First-principles data

PET-MAD-S 1.6 (machine-learned potential) run on hcp aluminium, hexagonal close-packed starting structure finished: volume = 16 Å³/atom; vs measured: Al (Fm-3m): volume = 16.60 Å³/atom (diffraction)
GGA-PBE run on Rh3Co2Al5 in C2/m, monoclinic finished: volume = 13 Å³/atom
rev-vdW-DF2 run on W4S7Se in P3m1, trigonal, under uniaxial strain of -2% in the [11-20] direction finished: volume = 18 Å³/atom
PET-MAD-S 1.6 (machine-learned potential) run on Na6CS in P-6m2 finished: volume = 21 Å³/atom
GGA-PBEsol run on Zr8Al4CN3 in P-3m1, trigonal finished: volume = 16 Å³/atom
GGA-PBE run on Pd4GeSi3 in R3 finished: volume = 15 Å³/atom
MACE-MPA-0+D3(BJ) (machine-learned potential) run on sodium yttrium sulfide (NaYS2) in R-3m, rhombohedral finished: volume = 22 Å³/atom; vs measured: volume = 22.49 Å³/atom (302 K, diffraction)
GGA-PBEsol run on Cd2SeTe in P-4m2, tetragonal, (001) biaxial strain, ε = +2% finished: volume = 31 Å³/atom
PET-OMAD-S (machine-learned potential) run on HfZr3WC5 in R3m, rhombohedral, under uniaxial strain of +1.5% in the [11-20] direction finished: volume = 12 Å³/atom
r2SCAN+D3(BJ) run on W3ReS4Se4 in P3m1, -1% biaxial strain in the (0001) plane finished: volume = 19 Å³/atom
GFN1-xTB (tight binding) run on Ge9Si in I-4m2, tetragonal, (001) biaxial strain, ε = -2.4% finished: volume = 24 Å³/atom
revPBE run on titanium orthosilicate (TiSiO4) in Cmmm, orthorhombic, under uniaxial strain of +4.5% in the [001] direction finished: volume = 10 Å³/atom
PET-OMat-S (machine-learned potential) run on MnSnS2 in C2/m, monoclinic finished: volume = 21 Å³/atom
rev-vdW-DF2 run on GeSi4C5 in R3m, rhombohedral finished: volume = 11 Å³/atom
r²SCAN run on AgIn in P-6m2, hexagonal finished: volume = 21 Å³/atom
PET-OMAD-S (machine-learned potential) run on K2CaC2O6 in R-3m, rhombohedral, (0001) biaxial strain, ε = -1% finished: volume = 14 Å³/atom; vs measured: unstrained K2CaC2O6 (R-3m): volume = 13.83 Å³/atom (diffraction)